HfZrGe2O8 (P-1) by r2SCAN meta-GGA => average volume per atom 10.9 A^3/atom
As2 In4 N1 Sb1 (Cm) by DFT (PBEsol) => average volume per atom 26.2 A^3/atom
Cd4 Hg1 Te6 Zn1 (P1) by PET-OMAD-S (machine-learned potential) => average volume per atom 33.2 A^3/atom
O4 Se1 Sr1 (Cmcm) by r2SCAN meta-GGA => average volume per atom 15.8 A^3/atom; vs lab value: O4 Se1 Sr1 (P21/c): volume 14.52 Å³/atom (diffraction)
Sc3TiCo16Au4 (P-43m) by DFT (PBEsol) => average volume per atom 12.8 A^3/atom
Nb1 S4 Ta1 (I4_1md) by DFT (PBEsol) => average volume per atom 19.7 A^3/atom
Co1 Ta2 (I4/mcm) by r2SCAN meta-GGA => average volume per atom 15.3 A^3/atom; vs lab value: volume 15.49 Å³/atom (diffraction)
MgNi3 (P63/mmc) by EAM (force field) (remark: doubtful: it relaxed to a cell whose proportions differ from the given one's by over 8%) => average volume per atom 14.9 A^3/atom
Ag3 Cu2 Pt2 (Fmmm) by DFT (PBEsol) => average volume per atom 14.6 A^3/atom
MgIrZn (I4mm) by PET-OMAD-S (machine-learned potential) => average volume per atom 14.7 A^3/atom
Al1 Mo2 Pt1 Ti1 W3 (P1) by HSE06 hybrid DFT => average volume per atom 15.4 A^3/atom
Cu6 Li2 Te8 Ti1 Zr1 (F-43m) by DFT (PBEsol) => average volume per atom 24.7 A^3/atom